Simulation summary

V2NbN3 [P-6], +2.25% biaxial strain in the (0001) plane by PET-OMAD-S (machine-learned potential) -> volume 10.3 Å³ per atom
CN2Nb2Ta [Imm2, orthorhombic], +2% (010) biaxial strain by PBE -> volume 11.4 Å³ per atom
half-Heusler NiSiTi by MACE-MPA-0 (machine-learned potential) -> volume 14.4 Å³ per atom [experimental value: NiSiTi (Pnma): volume = 13.19 Å³/atom (diffraction)]
AsCa3Sb [Pm-3m, cubic], uniaxially strained by +2.4% along [110] by PET-OMat-S (machine-learned potential) -> volume 33.5 Å³ per atom
Ba2O6SnTi [P4/mmm, tetragonal] by r2SCAN -> volume 13.4 Å³ per atom
Ag3Co3Sn2 [R-3m, rhombohedral] by PET-OMat-S (machine-learned potential) -> volume 16.1 Å³ per atom
CGe2Pb2Ta [P3m1, trigonal], at p = 1.5 GPa by PBE -> volume 22.3 Å³ per atom
SSe2TeZn4 [Pmm2, orthorhombic] by PBEsol -> volume 22.9 Å³ per atom
CHf8N3 [C222, orthorhombic], at p = 4 GPa by PBEsol -> volume 15.1 Å³ per atom
Sr3CaFe4O8 [Pmmm] by PBE+U -> volume 14.0 Å³ per atom
WMo6C7 [P-6m2], at 2 GPa by revTPSS -> volume 10.3 Å³ per atom
Zr3GeO8 [Pmmm], +2% uniaxial strain along [010] by PBE -> volume 12.5 Å³ per atom [experimental value: unstrained Zr3GeO8 (I-42m): volume = 10.91 Å³/atom (diffraction)]
Al4Ti2W3 [C222, orthorhombic] by PBE -> volume 15.9 Å³ per atom
AlN3ScY [I4mm, tetragonal], at p = 12 GPa by PBEsol -> volume 11.0 Å³ per atom
InNbS4 [Cmmm, orthorhombic], at p = 2 GPa by PBEsol -> volume 21.5 Å³ per atom
titanium monoselenide [Pnma, orthorhombic] by PBEsol -> volume 16.8 Å³ per atom [experimental value: volume = 17.56 Å³/atom (diffraction)]